First-principles data

crystal; space group; case; functional; remark; V/N [Å3/atom]; observed
B2 TiCo; -; -; EAM (force field); -; 14; -
MgZnO2; No. 156; uniaxial [0001] strain of -1.5%; PET-MAD-S 1.6 (machine-learned potential); -; 12; -
24R-SiC; -; uniaxial [1-100] strain of +2.4%; PET-OMAD-S+D3(BJ) (machine-learned potential); -; 10; unstrained SiC (24-layer polytype, R3m): volume 10.37 Å³/atom (diffraction)
Pb3ZnSe4; No. 166; at 6 GPa; PBEsol; -; 24; -
rhombohedral CsGeCl3; No. 160; -; PBE; -; 34; -
orthorhombic MgGeN2; Pna21; -0.75% biaxial strain in the (001) plane; PBE; -; 12; -
Zn2TeS; No. 123; -; PBE; -; 20; -
Ga2SeS; No. 160; -; PBE+D3(BJ); -; 23; -
Zn3S2Se; P3m1; P3m1 order with 33% unlike pairs; PBEsol+D3(BJ); -; 20; -
YH2Cl; P6/mmm; -; PBE; -; 17; -
AlB2-type HfB2; -; -; rSCAN; -; 10; volume 9.90 Å³/atom (diffraction)
MgAg; No. 221; -; r2SCAN; -; 18; volume 16.85 Å³/atom (diffraction)
AgBiTeCl2; No. 63; -; rev-vdW-DF2; -; 28; -
AgInBi2; No. 71; -; PBE; -; 29; -
cubic SrTiO3; No. 221; uniaxial [111] strain of +1.2%; PET-OMat-S (machine-learned potential); -; 12; unstrained SrTiO3 (Pm-3m): volume 11.91 Å³/atom (diffraction)
Co2PI; No. 166; -; MACE-MPA-0 (machine-learned potential); -; 16; -
fcc Cu; -; -; AM05; -; 11; volume 11.81 Å³/atom (diffraction)
Ba3FeN3; No. 176; (0001) plane strained biaxially by -1.5%; PBEsol; -; 21; -
AlPb2TaO6; No. 225; -; r2SCAN; -; 12; -
Sn3Ge4Si3; Cm; -; GFN1-xTB (tight binding); -; 26; -
Co2NiPt2CuAl6; No. 25; -; MACE-MPA-0 (machine-learned potential); -; 13; -
Pt3Ni3Sn2; P-4m2; -2.4% uniaxial strain along [110]; PET-MAD-S 1.6 (machine-learned potential); -; 14; -
hexagonal diamond Sn; -; -; optB88-vdW; -; 37; Sn (I41/amd): volume 27.06 Å³/atom (298 K, diffraction)
BaSrRu2O6; Imm2; -1.5% uniaxial strain along [010]; SevenNet-0 (machine-learned potential); -; 13; -
Si3CGe2; No. 156; (0001) plane strained biaxially by -4.5%; GFN1-xTB (tight binding); -; 18; -
Co6PtNi; No. 187; -; PBEsol; doubtful: the cell isn't fully relaxed; 11; -
Ta7Co6 mu phase; -; -; SevenNet-0 (machine-learned potential); -; 14; -
HfPtS2Se2; No. 12; -; vdW-DF-C09; -; 21; -
CoCu3; No. 47; (001) plane strained biaxially by +2%; SevenNet-l3i5 (machine-learned potential); -; 12; -
Th2N2BrCl; P21/m; -1.5% biaxial strain in the (001) plane; PBEsol; -; 19; -
O3-type NaCoO2; -; uniaxial [0001] strain of -1.5%; PBEsol; -; 9; -
SiO2; No. 1; -; non-SCC DFTB (tight binding); -; 16; volume 14.74 Å³/atom (diffraction)